Simulation summary

Compound & Space group & Case & experimental value & Theory & Remark & Result \\
\hline
HfC (hafnium(IV) carbide) & - & (001) surface slab, roughly 12 Å in thickness, outermost Hf sites occupied by W & - & r²SCAN & - & work function 3.93 eV \\
Pt3Au2Cu & C2/m & - & - & PET-MAD-S 1.6 (machine-learned potential) & - & volume 15.4 Å³/atom \\
Sn$_6$Ge$_3$PbSi$_2$ & C2 & - & - & GGA-PBE & - & lattice constant a 13.99 Å; lattice constant b 6.279 Å; lattice constant c 8.863 Å; density 5.361 g/cm³; mean distance to the nearest neighbour 2.674 Å; β of the conventional cell 108.3 ° \\
(100) MgSn surface & Pmmn & d$_{slab}$ = 10.6 Å & - & GGA-PBE & doubtful: it includes the strain energy of another functional's geometry & surface energy 0.51 J/m2 \\
(100) Si$_5$C$_2$Ge$_3$ surface & I-4m2 & d$_{slab}$ = 5.4 Å & - & optB88-vdW & - & work function 4.97 eV \\
beta-BiI & C2/m & Se substituting for I (site 2 of 2), 1 in 12 & BiI (C2/m): band gap = 0.14 eV (ARPES on cleaved) & HSE & - & theoretical widest gap near the Fermi level 0.557 eV; theoretical gap between filled and empty levels 0.000 eV; largest spin moment on one atom 0.156 μB \\
ZnTe (zinc telluride) & P6$_2$22 & neutral vacant Zn site ($\mathrm{Va_{Zn}}$), supercell size: 24 atoms & undoped ZnTe (F-43m): band gap = 2.26 eV & SCAN & - & theoretical widest gap near the Fermi level 0.889 eV; theoretical gap between filled and empty levels 0.000 eV \\
(001) NbCrP surface & Pnma & d$_{slab}$ = 3.7 Å & - & PBE+rVV10L & - & theoretical band gap 0.00 eV \\